{"compound": "monoclinic Ag2AuSb4", "space_group": "C2/m", "system": "biaxially strained by +1% in the (001) plane, cell otherwise fixed", "method": "r2SCAN", "mean distance to the nearest neighbour [Å]": 2.861, "shortest distance from Au to its first shell of neighbours [Å]": 2.816, "longest distance from Au to its first shell of neighbours [Å]": 2.940}
{"compound": "trigonal PbSb2O6", "space_group": "P-31m", "system": "(0001) in-plane biaxial strain of -3%", "method": "PBEsol", "hole mass (harmonic mean over directions) [m_e]": 0.624, "energy relative to the unstrained cell [meV/atom]": 23.52, "mean in-plane stress, positive in tension [GPa]": -8.495}
{"compound": "tetragonal AuAlTi2O6", "space_group": "P4/mmm", "system": "external pressure of 3 GPa", "method": "r2SCAN", "remark": "doubtful: the average over energy may be far from the value at the Fermi level itself, and can even change the other way", "density of states within about 0.2 eV of the Fermi level [states/eV per atom]": 0.177}
{"compound": "orthorhombic ScNbF8", "space_group": "Amm2", "method": "PBEsol", "lattice constant a [Å]": 6.950, "lattice constant b [Å]": 6.209, "lattice constant c [Å]": 5.525, "density [g/cm³]": 4.038, "mean distance to the nearest neighbour [Å]": 1.948}
{"compound": "hexagonal NaCaLuH6", "space_group": "P-6", "method": "WC", "calculated smallest direct gap [eV]": 3.498}
{"compound": "cubic SrZn5", "space_group": "F-43m", "expt.": "SrZn5 (Pnma): volume = 19.59 Å³/atom (diffraction)", "method": "HSE06", "volume [Å³/atom]": 19.8}
{"compound": "tetragonal In4Bi2SeS", "space_group": "I-4m2", "method": "r2SCAN", "calculated band gap [eV]": 0.00}
{"compound": "chalcopyrite AgGaSe2", "method": "PBEsol", "remark": "doubtful: the gap is so narrow that the bands may be inverted", "mean electron mass [m_e]": 0.04}
{"compound": "In2Ga2PSb3", "space_group": "R3m", "method": "r2SCAN", "volume [Å³/atom]": 29.7}
{"compound": "orthorhombic PbS", "space_group": "Cmcm", "expt.": "PbS (Fm-3m): electron mass = 0.1 m_e", "method": "rev-vdW-DF2", "remark": "doubtful", "mean electron mass [m_e]": 0.17}
{"compound": "trigonal HfSn2O6", "space_group": "P-31m", "method": "PBEsol", "bulk modulus [GPa]": 200}
{"compound": "monoclinic NbWGaC", "space_group": "Pm", "method": "r2SCAN", "energy of formation [eV/atom]": -0.31}
{"compound": "rhombohedral Bi3In3ZrTe8", "space_group": "R-3m", "method": "r2SCAN", "remark": "doubtful: the gap is so narrow that the bands may be inverted", "hole mass (harmonic mean over directions) [m_e]": 0.160}
{"compound": "NbC", "space_group": "P-6m2", "method": "PBEsol+SOC", "density of states within about 0.2 eV of the Fermi level [states/eV per atom]": 0.843, "mean Fermi velocity [10⁵ m/s]": 3.549}
{"compound": "VS2", "space_group": "P-3m1", "system": "on the lattice of SeS2", "method": "LDA+SOC", "calculated band gap [eV]": 0.00}
{"compound": "trigonal Nb3TiGe2Sn2", "space_group": "P3m1", "method": "HSE06", "density of states within about 0.2 eV of the Fermi level [states/eV per atom]": 0.398}